C2H3CdCl2N3S (P21/c): calculated and measured properties

Volume
- calculated, r2SCAN+rVV10: 14.26 Å³/atom
- measured: 14.77 Å³/atom (297 K, diffraction)